Computed values

With DFT-HSE06, we obtain for lead sulfide (PbS) (P-1, No. 2) a theoretical VBM–CBM gap of 1.71 eV. Experimentally, PbS (Fm-3m) has a band gap of 0.42 eV (300 K).

With DFT-r2SCAN, we obtain for the lanthanum niobium silicide La2Nb3Si4 (Pnma, No. 62) a volumetric mass density of 6.24 g/cm³, an energy above the convex hull of competing phases of 48 meV/atom, a crystal binding energy relative to isolated atoms of 5.81 eV/atom and a DOS at E_F of 0.39 per eV per atom.

Calculations on SrLaTiN3 (C2/c) with DFT-HSE06 yield a theoretical VBM–CBM gap of 2.89 eV.

Calculations on indium monosulfide (InS) (P-3m1, No. 164) with DFT-HSE06 yield a theoretical minimum direct band gap of 1.54 eV and a theoretical E_g^SOC of 1.54 eV. Experimentally, InS (orthorhombic, Pnnm) has a smallest direct gap of 2.58 eV (single crystal, 10 K, optical absorption) and a band gap of 2.07 eV (4.2 K).